First-principles data

Crystal; Symmetry; System; Method; Electron work function [eV]; expt.
(111) Cu3Ni surface; Pm-3m; 8.2 Å thick; AM05; 4.81; -
Mg2Bi; Amm2; (010) surface, 7.1 Å film; DFT-PBEsol; 3.94; -
(001) FeB-type hafnium monosilicide surface; Pnma; 5.2 Å thick; DFT-PBEsol; 4.22; -
MnTe; P63/mmc; (11-20) surface, 8.1 Å film; DFT (LDA); 4.64; MnTe (P63mc): work function = 4.2 eV (film, UPS)
(110) FeCo2Pd surface; P4mm; 7.5 Å thick; DFT-PBE; 4.61; -
HfSnSe4; P2/m; nanosheet, 3-layer; r²SCAN+rVV10; 6.17; -
In2BiTe3; -; film with its surfaces parallel to the (10-10) planes, approx. thickness: 8 Å, orientation: {211} (parent cubic basis); DFT-PBEsol; 4.18; -
(010) ordered NiGe0.5Si0.5 surface; Pmc21; 11.3 Å thick; DFT-PBEsol; 4.44; -
alpha′-Ag3In; Pm-3m; (111) surface, 4.9 Å film; PBE+D3(BJ); 4.20; -
TiCu2; -; (001) film, about 9 Å thick (on the ordered crystal's own axes), with Ru for the outermost Cu; optB88-vdW; 4.29; -
CoCu; P-6m2; (11-20) surface, 6.2 Å film; DFT-PBE; 4.45; -
graphite (carbon); P63/mmc; nanosheet, 1-layer-thick film; rVV10; 4.28; C (graphene monolayer, P63/mmc): work function = 4.4 eV (monolayer, UPS)
(100) CaNi2As2 surface; I4/mmm; 8.2 Å thick; PW91; 4.13; -
YAlGe; Cmcm; (010) surface, 5.2 Å film; DFT-PBEsol; 3.04; -
PtRu2GaAl2; Cmmm; (100) surface, 4.2 Å film; r²SCAN+rVV10+SOC; 4.92; -
(10-10) Ta2NbC3 surface; P-3m1; 8.2 Å thick; DFT-PBEsol; 4.28; -